Calculated properties

When DyVO<sub>4</sub> (space group I4<sub>1</sub>/amd) is calculated with GGA-PBEsol, the elastic modulus C<sub>33</sub> is 327 GPa, the elastic modulus C<sub>44</sub> is 46.3 GPa and the elastic modulus C<sub>66</sub> is 17.3 GPa. As measured, it has a C66 of 15 GPa.

When alpha-BeH<sub>2</sub> (space group Ibam) is calculated with RPBE, Reuss's bound, as under hydrostatic pressure, the bulk modulus K is 16 GPa.

When NdN (space group Fm-3m) is calculated with PBE+D3, the ΔE<sub>f</sub> is -1.45 eV/atom. In experiments on it, the formation enthalpy is -73 kcal/mol (NaCl type).

When Pd3P2S8 (space group P-3m1) is calculated with r2SCAN meta-GGA, the atomic volume is 24.3 Å³ per atom. When it is measured, the volume is 22.54 Å³/atom (diffraction).

We ran BLYP on wurtzite CdS (space group P6<sub>3</sub>mc) and found that its electronic dielectric constant is 6.36. In experiments on it, the electronic permittivity is 5.4 (wurtzite).

We ran r2SCAN0 on Bi<sub>3</sub>O<sub>4</sub>Cl (space group C2/c) and found that its calculated band gap is 4.80 eV. As measured, it has an optical gap of 2.79 eV (powder, indirect).

When α-MnS (space group Fm-3m) is calculated with r2SCANh, the ΔE<sub>f</sub> is -1.22 eV/atom. Measurements on it find a formation enthalpy of -51.2 kcal/mol (α, 298 K).

When OsO2 (space group P42/mnm) is calculated with r2SCAN meta-GGA, the length of lattice vector a is 4.466 Å and the cell parameter along the c axis is 3.193 Å. In the lab, OsO2 (P42/mnm) shows a = 4.51, c = 3.19 Å (tetragonal).